{"formula": "copper iron bromide (Cu2FeBr4)", "sg": "#121", "xc": "HSE03", "V/N [Å^3/atom]": 27}
{"formula": "ZnAl3", "sg": "Cmmm", "xc": "DFT (PBEsol)", "average DOS within approximately ±0.2 eV of the Fermi level [states/eV per atom]": 0.335, "mean magnitude of the group velocity on the Fermi surface [10⁵ m/s]": 12.09, "Voigt–Reuss–Hill shear modulus [GPa]": 31.90, "Young's modulus (Voigt–Reuss–Hill average) [GPa]": 84.82, "direction-averaged Drude plasma frequency [eV]": 10.54, "orientationally averaged ρλ figure of merit [10⁻¹⁶ Ω m²]": 6.305}
{"formula": "scandium aluminum gallium nitride (Sc3Al2GaN6)", "sg": "#156", "xc": "PET-MAD-S 1.6 (machine-learned potential)", "heat of formation [eV per atom]": -1.5}
{"formula": "ordered In0.2Ga0.8P0.4Sb0.6", "sg": "#160", "xc": "r2SCAN+SOC", "remark": "doubtful: it includes the strain energy of another functional's geometry", "heat of formation [eV per atom]": -0.3}
{"formula": "YAg2Zn2 intermetallic", "sg": "#139", "xc": "DFT (PBEsol)", "remark": "without LO-TO splitting", "highest-frequency Γ mode without LO–TO splitting [1/cm]": 240}
{"formula": "BaEu4Cd intermetallic", "sg": "#123", "xc": "HISS", "remark": "doubtful: it relaxed to a cell whose proportions differ from the given one's by over 8%; without LO-TO splitting", "highest-frequency Γ mode without LO–TO splitting [1/cm]": 87}
{"formula": "MnPd5 intermetallic", "sg": "#189", "xc": "hybrid DFT (HSE06)", "remark": "not the ground state", "average DOS within approximately ±0.2 eV of the Fermi level [states/eV per atom]": 0.524, "spin polarisation near the Fermi level [%]": -59.22, "maximum local spin moment [Bohr magnetons]": 4.505}
{"formula": "BaMgSbH", "sg": "P3m1", "xc": "mBEEF", "hole effective mass (harmonic mean over directions) [m₀]": 0.678}
{"formula": "F1 Na2 O3 Sb1", "sg": "#107", "xc": "AM05", "hole effective mass (harmonic mean over directions) [m₀]": 1.332}
{"formula": "tantalum titanium silicide (TaTiSi4)", "sg": "#38", "case": "in the ZrTiSi4 lattice", "xc": "DFT-LDA", "calculated E_g [eV]": 0.0}
{"formula": "Ba2MgSb2", "sg": "P-3m1", "xc": "vdW-DF-cx", "heat of formation [eV per atom]": -0.8}
{"formula": "Ca4LaB3O10", "sg": "Cm", "case": "at 5 GPa", "xc": "MACE-MPA-0 (machine-learned potential)", "V/N [Å^3/atom]": 13, "lab value": "Ca4LaB3O10 (Cm) at ambient pressure: volume = 13.01 Å³/atom (diffraction)"}
{"formula": "Ru2AuAl3 intermetallic", "sg": "#65", "xc": "PBEsol+DMFT", "max. long-lived d moment (PM state) [Bohr magnetons]": 0.074, "maximum instantaneous local moment of a d shell [Bohr magnetons]": 1.361, "quasiparticle mass enhancement 1/Z": 1.099}
{"formula": "ordered Ta0.5Nb0.5As1.25P0.75", "sg": "#1", "xc": "DFT (PBEsol)", "Voigt–Reuss–Hill shear modulus [GPa]": 105.3, "Young's modulus (Voigt–Reuss–Hill average) [GPa]": 256.5, "highest zone-center phonon frequency of the computed cell [1/cm]": 359.9, "ΔH_mix relative to TaNbAs4 (Cm) and TaNbP4 (Cm) [meV/atom]": 20.82, "ν_VRH": 0.218, "longitudinal wave velocity of the polycrystalline aggregate [km s⁻¹]": 5.929}
{"formula": "Br1 Cl5 Cs1 Ga1 Ge1", "sg": "#1", "xc": "DFT-LDA", "calculated E_g [eV]": 2.6}
{"formula": "AlB2-type TiB2", "sg": "P6/mmm", "case": "+2.4% biaxial strain in the (10-10) plane", "xc": "rSCAN", "average DOS within approximately ±0.2 eV of the Fermi level [states/eV per atom]": 0.139, "total energy per atom referenced to zero strain [meV/atom]": 19.63, "average in-plane stress (tensile positive) [GPa]": 14.75}